Within vdW-DF3-opt2, Ti at the Zr position in cubic barium zirconium oxide (substitution level 1/8) is found to have a computed largest eigenvalue gap in the neighborhood of the Fermi level of 2.702 eV and a computed HOMO-LUMO energy gap ΔE_HL of 2.702 eV. When undoped BaZrO3 (perovskite, Pm-3m) is measured, the band gap is 5.0 eV (powder, optical spectroscopy).
The (0 1 0) face of Na3Sr2CaSb2Bi (space group Amm2) (film 7.0 angstroms in thickness) was studied in AM05, where its IP equals 2.2 eV.
Within DFT (PBEsol), Ti2VCN2 (space group I4/mmm) is found to have a density of states within about 0.2 eV of the Fermi energy of 0.399 states/eV per atom, a Hill shear modulus of 206.9 GPa, a Young's modulus (Voigt–Reuss–Hill average) of 505.8 GPa, an elastic modulus C11 of 598.5 GPa, an elastic modulus C12 of 226.7 GPa and an elastic modulus C13 of 124.5 GPa.
Within HSE12s, the (11-20) face of Ti4AlSnC2 (space group P-6m2) (film 6.2 angstroms in thickness) (remark: doubtful: it includes the strain energy of another functional's geometry) is found to have a surface energy γ of 2.5 J m⁻².
Within BEEF-vdW, the (1 0 0) face of InAl2P2As (space group I-4m2) (film 8.0 angstroms in thickness) (remark: doubtful: it includes the strain energy of another functional's geometry) is found to have a surface energy γ of 0.8 J m⁻².
Within PET-OMat-S (machine-learned potential), MgHg7S2Te6 (space group Pm) is found to have a Hill shear modulus of 11.49 GPa, a Young's modulus (Voigt–Reuss–Hill average) of 30.33 GPa, a maximum phonon frequency at Γ (simulation cell) of 313.5 1/cm, a ν_H of 0.320, a speed of sound (longitudinal, polycrystalline) of 2.533 km s⁻¹ and a transverse acoustic velocity v_T in polycrystalline form of 1.302 km s⁻¹.
F at the O position (next to 4 Sn) in a sheet of Sn3CuO4 (substitution level 1/16) was studied in DFT-LDA (remark: doubtful), where its work function equals 4.7 eV.
The (1 1 0) face of Y2PdGa (space group P4/mmm) (film 12.4 angstroms in thickness) was studied in PET-OMat-S (machine-learned potential), where its surface energy γ equals 0.9 J m⁻².
Zr at the Sr position in cubic double perovskite strontium aluminum niobate (substitution level 1/8) was studied in r2SCAN+rVV10, where its computed largest eigenvalue gap in the neighborhood of the Fermi level equals 2.634 eV and its computed HOMO-LUMO energy gap ΔE_HL equals 0.727 eV.
Within MS0, Te at the Bi position in R-phase bismuth iron oxide (substitution level 1/6) is found to have a computed largest eigenvalue gap in the neighborhood of the Fermi level of 1.144 eV and a computed HOMO-LUMO energy gap ΔE_HL of 0.000 eV.
Within DFT (PBEsol), Ga at the Sn position in Sr2SnO4 (distrontium stannate) (space group P42/ncm) (substitution level 1/4) is found to have a computed largest eigenvalue gap in the neighborhood of the Fermi level of 2.942 eV and a computed HOMO-LUMO energy gap ΔE_HL of 0.000 eV. Experiment gives undoped Sr2SnO4 (Cmce) an optical gap of 4.6 eV (roughly, at an unstated temperature, by optical absorption).
Within HISS, the (1 0 0) face of MgPtPd4 (space group Cmmm) (film 3.9 angstroms in thickness) is found to have a density of states within about 0.2 eV of the Fermi energy of 0.432 states/eV per atom.
Within HSE06 hybrid DFT, Zn at the Cd position (site 7 of 8) in ordered CdS0.125Se0.875 (space group P3m1) (substitution level 1/24) (remark: doubtful: it includes the strain energy of another functional's geometry) is found to have a substitution energy of -0.2 eV.
The (11-20) face of BaPd2Ge (space group R-3m) (film 13.1 angstroms in thickness) was studied in DFT (PBEsol), where its computed VBM–CBM gap equals 0.0 eV.
A neutral Al interstitial in BaZnGa2Al (space group I-4m2) (25-atom simulation cell) was studied in HSE06 hybrid DFT, where its density of states within about 0.4 eV of the Fermi energy equals 0.235 states/eV per atom.
Pt5Ag (space group Cmmm) was studied in PET-OMAD-S (machine-learned potential), where its atomic volume equals 15 Å³/atom.